DFT results

Task: estimate the HSE06 result for MgSi2O5 [Pbcn, #60].
Answer: calculated lowest direct bandgap 6.89 eV

Task: estimate the HSE06 result for MnMg2N2 [P-3m1, #164].
Answer: calculated lowest direct bandgap 1.71 eV

Task: estimate the HSE06 result for Sc2WO6 [P321].
Answer: calculated lowest direct bandgap 4.67 eV and calculated SOC-corrected band gap 4.50 eV

Task: estimate the HSE06 result for BiRb3O [Cm, #8].
Answer: calculated lowest direct bandgap 1.27 eV

Task: estimate the HSE06 result for La3O7 [C2/m, #12].
Answer: calculated lowest direct bandgap 2.11 eV

Task: estimate the HSE06 result for Ti2BaO5 [C2, #5].
Answer: calculated lowest direct bandgap 4.32 eV, calculated SOC-corrected band gap 3.80 eV, density 5.11 g/cm^3 and energy above the lowest-energy combination of other phases 18 meV atom⁻¹
When it is measured, the band gap is 3.4 eV (single crystal, optical absorption edge) and the density is 5.2 g/cm³ (monoclinic, single crystal).

Q: What does HSE06 give for scheelite LuPO4?
A: The calculated lowest direct bandgap is 7.91 eV and the calculated SOC-corrected band gap is 7.86 eV.
As measured, LuPO4 (I41/amd) has an optical gap of 8.6 eV (host exciton creation energy) and a band gap of 8.3 eV.

Task: estimate the HSE06 result for TaAgO3 [R-3c, #167].
Answer: calculated lowest direct bandgap 3.55 eV

Q: What does HSE06 give for Ba4TiBi4 [C2/c]?
A: The calculated lowest direct bandgap is 1.16 eV and the calculated SOC-corrected band gap is 0.79 eV.

Q: What does HSE06 give for KC3ON4H [P2_1/c, #14]?
A: The calculated lowest direct bandgap is 3.96 eV.

Task: estimate the HSE06 result for GeSi4C5 [I-4, #82].
Answer: calculated lowest direct bandgap 2.92 eV, calculated SOC-corrected band gap 2.31 eV, density 3.85 g/cm^3 and energy above the lowest-energy combination of other phases 79 meV atom⁻¹

Q: What does HSE06 give for Ba3Mo2O9 [R-3c]?
A: The calculated lowest direct bandgap is 4.27 eV and the calculated SOC-corrected band gap is 4.21 eV.